Within PBEsol, Cs2PtI6 (Fm-3m) is found to have a density of 5.652 g/cm³, a mean distance to the nearest neighbour of 2.968 Å, a lattice constant a of 11.28 Å and a mean distance from the Pt site to its 6 nearest neighbours of 2.676 Å. As measured, Cs2PtI6 (Fm-3m) has a = 11.158 Å (diffraction).
Within PBEsol, LiAgTaNbO6 (R3) is found to have a density of 7.060 g/cm³, a mean distance to the nearest neighbour of 1.978 Å, a lattice constant a of 5.335 Å, a lattice constant c of 13.88 Å and a mean distance from the Ag site to its 6 nearest neighbours of 2.506 Å.
HfSi6C7 (R3m) was studied in PBE, where its density equals 4.547 g/cm³, its mean distance to the nearest neighbour equals 1.917 Å, its lattice constant a equals 3.149 Å, its lattice constant c equals 54.98 Å and its mean distance from the Hf site to its 4 nearest neighbours equals 2.112 Å.
Within PBE, TaMo2 (I4/mmm) is found to have a density of 12.52 g/cm³, a mean distance to the nearest neighbour of 2.755 Å, a lattice constant a of 3.201 Å, a lattice constant c of 9.657 Å and a mean distance from the Mo site to its 10 nearest neighbours of 2.851 Å.
Li2InCd (Fm-3m) was studied in PBEsol, where its density equals 5.610 g/cm³, its mean distance to the nearest neighbour equals 2.851 Å, its lattice constant a equals 6.585 Å and its mean distance from the Cd site to its 8 nearest neighbours equals 2.851 Å.
Within PBEsol, MoNbCo6 (P-6m2) is found to have a density of 10.01 g/cm³, a mean distance to the nearest neighbour of 2.450 Å, a lattice constant a of 5.064 Å, a lattice constant c of 4.054 Å and a mean distance from the Mo site to its 12 nearest neighbours of 2.530 Å.
Within PBE, PbZn2SSe2 (P-3m1) is found to have a density of 6.787 g/cm³, a mean distance to the nearest neighbour of 2.728 Å, a lattice constant a of 3.898 Å, a lattice constant c of 9.816 Å and a mean distance from the Zn site to its 6 nearest neighbours of 2.664 Å.
PbSi5 (P-1) was studied in LDA, where its density equals 4.323 g/cm³, its mean distance to the nearest neighbour equals 2.377 Å, its lattice constant a equals 3.945 Å, its lattice constant b equals 6.551 Å, its lattice constant c equals 10.52 Å and its mean distance from the Pb site to its 4 nearest neighbours equals 2.634 Å.
K2ClI (R-3m) was studied in PBE, where its density equals 2.560 g/cm³, its mean distance to the nearest neighbour equals 3.332 Å, its lattice constant a equals 4.777 Å, its lattice constant c equals 23.69 Å and its mean distance from the K site to its 6 nearest neighbours equals 3.396 Å.
Within PBEsol, perovskite KMgF3 (Pm-3m) is found to have a density of 3.132 g/cm³, a mean distance to the nearest neighbour of 2.164 Å, a lattice constant a of 3.996 Å and a mean distance from the K site to its 12 nearest neighbours of 2.826 Å. Measurements on KMgF3 (Pm-3m) find a density of 3.188 g/cm³ (cubic perovskite, 293 K, X-ray density) and a = 3.973 Å (perovskite, cubic or pseudocubic perovskite cell).
AgGaS2 (Amm2) was studied in PBEsol, where its density equals 5.295 g/cm³, its mean distance to the nearest neighbour equals 2.432 Å, its lattice constant a equals 3.492 Å, its lattice constant b equals 3.478 Å, its lattice constant c equals 12.48 Å and its mean distance from the Ag site to its 4 nearest neighbours equals 2.481 Å. Measurements on AgGaS2 (chalcopyrite, I-42d) find a density of 4.72 g/cm³ (X-ray).
Within PBE, rock-salt NdS (biaxial ε∥ = +2%, (001) plane) is found to have a density of 5.840 g/cm³, a mean distance to the nearest neighbour of 2.882 Å, a shortest distance from S to its first shell of neighbours of 2.882 Å, a longest distance from S to its first shell of neighbours of 2.949 Å and a strain normal to the (001) plane of -0.346 %. Experiment gives unstrained NdS (cubic, Fm-3m) a density of 6.36 g/cm³ (theoretical density).
InB7N8 (P-6m2) was studied in PBE+D3(BJ), where its density equals 2.917 g/cm³, its mean distance to the nearest neighbour equals 1.588 Å, its lattice constant a equals 2.751 Å, its lattice constant c equals 26.29 Å and its mean distance from the In site to its 3 nearest neighbours equals 1.588 Å.
Within PBEsol, Mg2Cd2TeSe3 (R3m) is found to have a density of 4.608 g/cm³, a mean distance to the nearest neighbour of 2.611 Å, a lattice constant a of 4.338 Å, a lattice constant c of 42.33 Å and a mean distance from the Cd site to its 4 nearest neighbours of 2.666 Å.
Within PBE, RbNiI3 (P6_3/mmc) is found to have a density of 4.560 g/cm³, a mean distance to the nearest neighbour of 3.017 Å, a lattice constant a of 8.055 Å, a lattice constant c of 6.804 Å and a mean distance from the I site to its 2 nearest neighbours of 2.764 Å.
Within PBE, BiTaSe4 (Cmmm) is found to have a density of 6.778 g/cm³, a mean distance to the nearest neighbour of 2.629 Å, a lattice constant a of 9.358 Å, a lattice constant b of 9.530 Å, a lattice constant c of 3.878 Å and a mean distance from the Se site to its first shell of neighbours of 2.590 Å.